How well do first-principles methods describe SrUO2(SeO3)2 (P-1)?

Volume: calculated: HSE06+D3 15.84 Å³/atom; DFT (r2SCAN) 16.49 Å³/atom | experiment: 16.19 Å³/atom (diffraction)